First-principles data

Calculations on Re1 Se4 W1 (space group P21/m, No. 11) with optB88-vdW yield a density of states within about 0.4 eV of the Fermi level of 0.334 states/eV per atom.

Calculations on In3 Li1 Ni6 Sb3 (space group P-6m2, No. 187) with r2SCAN yield a density of states within about 0.4 eV of the Fermi level of 0.465 states/eV per atom.

Calculations on ordered BeTe0.25S1.75 (space group F-43m, No. 216) with PBE+D3(BJ) (remark: doubtful) yield a density of states within about 0.4 eV of the Fermi level of 0.497 states/eV per atom.

With LDA, we obtain for ordered NiS0.5Se0.5 (space group P-4m2, No. 115) a density of states within about 0.4 eV of the Fermi level of 1.032 states/eV per atom.

With LAK, we obtain for Co6 Ge5 Si1 Zr1 (space group P6mm, No. 183) ((0001) plane strained biaxially by +3%) (remark: doubtful: the average over energy may be far from the value at the Fermi level itself, and can even change the other way) a density of states within about 0.4 eV of the Fermi level of 0.516 states/eV per atom.

Calculations on Sr3Ru2SnO9 (space group P4/mmm) (+2% biaxial strain in the (110) plane) with PBE yield a density of states within about 0.4 eV of the Fermi level of 0.324 states/eV per atom, a spin polarisation near the Fermi level of -19.72 %, a largest spin moment on one atom of 1.443 μB, an energy relative to the unstrained cell of 8.535 meV/atom and a mean in-plane stress, positive in tension of 5.291 GPa.

Calculations on SnPbSi4Ge6 (space group Pm) (-1.5% biaxial strain in the (010) plane) with optB88-vdW yield a density of states within about 0.4 eV of the Fermi level of 0.056 states/eV per atom, an energy relative to the unstrained cell of 4.708 meV/atom and a mean in-plane stress, positive in tension of -1.983 GPa.

Calculations on Ge4 Ni7 Pd1 Si4 (space group Pm, No. 6) (+1.6% axial strain in the [001] direction) with BLYP yield a density of states within about 0.4 eV of the Fermi level of 0.317 states/eV per atom.

Calculations on V1 Zr1 (space group Pm-3m, No. 221) (+2.4% axial strain in the [001] direction) with PBE yield a density of states within about 0.4 eV of the Fermi level of 1.127 states/eV per atom and a largest spin moment on one atom of 2.666 μB.

With PBE, we obtain for Ca3BiVO7 (space group I4mm) a density of states within about 0.4 eV of the Fermi level of 0.190 states/eV per atom and a spin polarisation near the Fermi level of 62.76 %.

With r2SCAN, we obtain for ordered Hf0.25Zr0.25Ti0.5Se2 (space group Pmm2, No. 25) ((001) plane strained biaxially by +2%) (remark: doubtful: the average over energy may be far from the value at the Fermi level itself, and can even change the other way) a density of states within about 0.4 eV of the Fermi level of 0.226 states/eV per atom.

With r2SCAN, we obtain for YFe3 (space group R-3m) (+0.75% uniaxial strain along [0001]) a density of states within about 0.4 eV of the Fermi level of 0.881 states/eV per atom, a spin polarisation near the Fermi level of -65.22 %, a largest spin moment on one atom of 2.713 μB, an energy relative to the unstrained cell of 0.492 meV/atom and a uniaxial stress, positive in tension of 1.331 GPa. Experiment gives unstrained YFe3 (R-3m) an ordered moment of 1.77 μB (polycrystal, for Fe, 2 K, mean over Fe sites).